Formula	Symmetry	Case	Method	Remark	Highest phonon wavenumber at q = 0 (without LO–TO splitting) [1/cm]	observed
Ag5PS4I2	Amm2	-	DFT (PBEsol)	without LO-TO splitting	497	-
wurtzite GaN	P63mc	-	r2SCAN meta-GGA	without LO-TO splitting	697	highest zone-centre phonon 692 cm⁻¹ (300 K, inelastic x-ray scattering)
cubic Cs2GeI6	Fm-3m	[110] axis strained by -3.6%, remaining dimensions unchanged	SevenNet-0 (machine-learned potential)	without LO-TO splitting	134	-
LiBiO2	I41/amd	-	SevenNet-0+D3(BJ) (machine-learned potential)	without LO-TO splitting	317	-
wurtzite LaN	P63mc	-	DFT (PBEsol)	without LO-TO splitting	379	-
rhombohedral Sc2SrSnO6	R3	-	MACE-MPA-0 (machine-learned potential)	without LO-TO splitting	637	-
cubic Fe3Sb	Pm-3m	-	SevenNet-l3i5 (machine-learned potential)	without LO-TO splitting	227	-
3R-CaSi2	R-3m	+1.2% isotropic strain within the (0001) plane	DFT (PBE)	without LO-TO splitting	400	unstrained CaSi2 (layered Zintl phase, R-3m): highest zone-centre phonon 415 cm⁻¹ (powder, Raman spectroscopy)
trigonal ZrTe2	P-3m1	-	PBE+D3(BJ)	without LO-TO splitting	224	-
PbCdGeSe4	I-4	-	PET-MAD-S 1.6 (machine-learned potential)	without LO-TO splitting	278	-
wurtzite ZnS	P63mc	started as wurtzite	r2SCAN meta-GGA	without LO-TO splitting	339	ZnS (F-43m): highest zone-centre phonon 277 cm⁻¹ (Raman scattering at room temperature)
tetragonal NbO2	P42/mnm	lattice parameters set to RuO2 values	DFT-LDA	without LO-TO splitting	835	-
Pb3S2Se	I4/mmm	-	DFT (PBEsol)	without LO-TO splitting	185	-
tetragonal In3As2Sb	I-4m2	-	DFT (PBE)	without LO-TO splitting	196	-
tetragonal Hf2ZrTiSe8	I-42m	-	DFT (PBEsol)	without LO-TO splitting	282	-
tetragonal Cs2AuAsCl6	P4/mmm	-	PET-MAD-S 1.6 (machine-learned potential)	without LO-TO splitting	247	-